Calculations on Ta3W (Pm-3n) with r2SCAN meta-GGA yield a density of 16.97 g/cm³, an energy above competing phases of 82 meV/atom, a cohesive energy of 7.94 eV/atom and a states at Fermi level of 1.22 per eV per atom. Calculations on the (122) surface of Mg2HgCdS4 (Pmm2) with r2SCAN meta-GGA yield a surface energy of 0.51 J/m2. With r²SCANh, we obtain for K2CdSnTeSeS2 (Cm) an electronic permittivity of 4.93, a lowest optical vibration at Γ of 46 cm⁻¹ and a highest vibration at Γ, with the longitudinal shift of 352 cm⁻¹. Calculations on HfTi2B6 (R-3m) (spin-orbit: if heavy) with Ziman's formula (on r²SCAN's electron-phonon coupling, with PBEsol's spin-orbit correction) yield a rise of the phonon-limited resistivity with temperature at 300 K in r2SCAN, with any correction for spin-orbit coupling of 0.523 % per K. With r2SCAN meta-GGA, we obtain for Be2Si7S16 (I-42m, no. 121) (temperature: 300) a mean lattice thermal conductivity with one isotope of each element at 300 K by the Boltzmann equation in r2SCAN of 4.23 W/(m K), a share of the heat-carrying phonons' scattering that is by four-phonon collisions at 300 K by the Boltzmann equation in r2SCAN of 12.7 % and a free path beyond which half of the heat is carried at 300 K by the Boltzmann equation in r2SCAN of 26.0 nm. With AMSET without the carriers' screening of phonons (r²SCAN's bands fitted to HSE06's, with spin-orbit coupling), we obtain for ordered Cu2Cd0.5Zn0.5O4 (I-4m2, no. 119) a share of polar phonons in the pure crystal's scattering of electrons at 900 K of 91 %, a ratio of the best axis's peak power factor with electrons at 900 K by AMSET to the worst axis's at that doping of 194.8, a peak power factor with electrons at 900 K by AMSET along the best axis of 24.1 μW/(cm K²), a conductivity with 10¹⁹ electrons per cm³ at 900 K by AMSET of 5 S/cm and a mobility with 10¹⁹ electrons per cm³ at 900 K by AMSET of 3 cm²/(V s). Calculations on ZnAs2 (111) (C2/c, no. 15) with r2SCAN meta-GGA yield an ionization energy of 4.50 eV. Calculations on SrSmNiO4 (I4mm) with r2SCAN meta-GGA yield a volume of 12.3 Å³/atom. Calculations on WGe2 (I4/mmm) with Eliashberg theory (on r²SCAN's linear response, with PBEsol's spin-orbit correction) yield a Sommerfeld coefficient γ in r2SCAN, with any correction for spin-orbit coupling of 1.47 mJ/(mol K²), a superconducting temperature by anisotropic Eliashberg theory in r2SCAN, with any correction for spin-orbit coupling of 0.0 K, an electron-phonon coupling λ of 0.20, a superconducting temperature by isotropic Eliashberg theory in r2SCAN, with any correction for spin-orbit coupling of 0.0 K, a product of λ and the phonons' mean square energy in r2SCAN, with any correction for spin-orbit coupling of 74 meV² and a logarithmic mean energy of the phonons that couple of 17.3 meV. With r2SCAN meta-GGA, we obtain for LaNiGe2Si (I4mm) a bulk modulus of 105 GPa. Calculations on MnO (I-4m2, no. 119) with HSE06 hybrid DFT yield a highest vibration at Γ, without the longitudinal shift, in HSE06 of 389 cm⁻¹, a strength of the strongest infrared line in HSE06 of 726 km/mol per formula unit, a strength per volume of all the infrared lines in HSE06 of 38.88 km/mol per Å³, a share of the strongest infrared line in the strength of all, in HSE06 of 71 % and a frequency of the strongest infrared line in HSE06 of 389 cm⁻¹. In experiments on MnO (antiferromagnetic, rhombohedrally distorted rocksalt, Fm-3m), the highest zone-centre phonon is 292 cm⁻¹ (single crystal, 5 K, far-infrared reflectivity). Calculations on Hf2GeN4 (Fd-3m, no. 227) with r2SCAN meta-GGA yield a least Grüneisen parameter of a zone-centre line above 50 cm⁻¹ of 0.57, a highest zone-centre line's Grüneisen parameter of 1.77, a highest zone-centre line's slope with pressure of 5.94 cm⁻¹ per GPa, a highest vibration at Γ, without the longitudinal shift of 756 cm⁻¹, a highest Raman-active line's slope with pressure of 5.94 cm⁻¹ per GPa and a bulk modulus under hydrostatic pressure of 226 GPa. Calculations on AgLaTl2Te3 (Cmcm, no. 63) with HSE06 hybrid DFT yield a calculated band gap of 1.24 eV. Calculations on In5Rb9As8 (Ccce, no. 68) with r²SCAN+rVV10 yield a shear modulus of 11 GPa and a Young's modulus of 28 GPa. Calculations on Zr4C3Cl2 (P-3m1, no. 164) with r2SCAN meta-GGA yield a volume of 16.3 Å³/atom. Calculations on RuTiAs (10-11) (P-62m, no. 189) with r²SCAN+rVV10 yield a work function of 4.12 eV.